DFT results

According to PBEsol, CdHgS2 (space group Pmc21) (1 + 1 superlattice) has a volume per atom of 25.1 A^3/atom. As measured, GaP (F-43m) has a volume of 20.24 Å³/atom (diffraction). At the revPBE level, GaP (gallium phosphide) shows a volume per atom of 21.7 A^3/atom. According to r2SCAN, GaInSb$_2$ (space group P3m1) (1 + 1 superlattice) has a volume per atom of 32.1 A^3/atom. According to PET-OMat-S (machine-learned potential), CdSnNP (space group P3m1) has a volume per atom of 20.8 A^3/atom. At the PBE level, Fe$_2$Ru (space group Fmmm) shows a volume per atom of 12.7 A^3/atom. At the AM05 level, Pd3CoS2Te2 (space group P3m1) shows a volume per atom of 17.5 A^3/atom. At the r2SCAN level, CMo$_2$NTi$_2$ (space group Imm2) shows a volume per atom of 12.6 A^3/atom. At the PET-MAD-S 1.6 (machine-learned potential) level, AuIrNb$_6$ (space group P-4m2) (2 + 2 superlattice) shows a volume per atom of 17.4 A^3/atom. At the MACE-MPA-0+D3(BJ) (machine-learned potential) level, Mg2CdZnSe2S2 (space group C2/m) (2 + 2 superlattice) shows a volume per atom of 19.0 A^3/atom. At the PET-OMAD-S (machine-learned potential) level, Cs2TlInCl6 (space group Fm-3m) (1 + 1 superlattice) shows a volume per atom of 33.0 A^3/atom. At the PBE level, HfTiCN (space group P3m1) shows a volume per atom of 11.2 A^3/atom. At the PBE level, AsCd$_2$Cl (space group P3m1) shows a volume per atom of 30.9 A^3/atom. Measurements on BaTiO3 (Pm-3m) find a volume of 13.14 Å³/atom (298 K, diffraction). According to r2SCAN, cubic barium titanate has a volume per atom of 12.7 A^3/atom. At the PBE level, Hg4S3Se (space group Amm2) (remark: doubtful) shows a volume per atom of 28.0 A^3/atom. At the PBEsol level, Fe$_2$Ni$_4$PdPt (space group Pmm2) (1 + 1 superlattice) shows a volume per atom of 11.9 A^3/atom. In the lab, AgAsBa (P63/mmc) shows a volume of 27.32 Å³/atom (diffraction). According to PBE, AgAsBa (space group P6$_3$/mmc) has a volume per atom of 28.9 A^3/atom. According to GFN1-xTB (tight binding), Si$_3$Sn (space group P3m1) has a volume per atom of 24.1 A^3/atom. According to PET-MAD-S 1.6 (machine-learned potential), Cd$_2$Hg$_2$S$_2$SeTe (space group Pm) (2 + 2 superlattice) has a volume per atom of 28.9 A^3/atom. According to PBEsol, PdPtSe$_2$Te$_2$ (space group P3m1) (2 + 2 superlattice) has a volume per atom of 21.6 A^3/atom. At the PBE+D3(BJ) level, AsGa$_4$PSb$_2$ (space group P-4m2) (2 + 2 superlattice) shows a volume per atom of 25.4 A^3/atom. In experiments on PbBr2 (Pnma), the volume is 30.34 Å³/atom (diffraction). According to PET-OMAD-S (machine-learned potential), PbBr$_2$ (lead bromide) (space group P4$_2$/mnm) has a volume per atom of 37.5 A^3/atom. According to PBEsol, L10 NiPd (space group P4/mmm) (1 + 1 superlattice) has a volume per atom of 12.6 A^3/atom. At the PBEsol level, InBAl2Sb2AsP (space group Pm) (2 + 2 superlattice) shows a volume per atom of 23.5 A^3/atom. According to PBE, As$_2$Ga$_3$P (space group I-4m2) has a volume per atom of 22.7 A^3/atom. According to EAM (force field), FeNi$_2$ (space group P-6m2) has a volume per atom of 11.2 A^3/atom. At the PET-MAD-S 1.6 (machine-learned potential) level, BrClN$_2$Th$_2$ (space group P2$_1$/m) (2 + 2 superlattice) shows a volume per atom of 20.6 A^3/atom.